{"formula": "alpha-LiGaO₂", "expt.": "LiGaO2 (Pna21): volume = 10.75 Å³/atom (diffraction)", "xc": "HSE06 hybrid DFT", "mean atomic volume [Å³ per atom]": 8.8}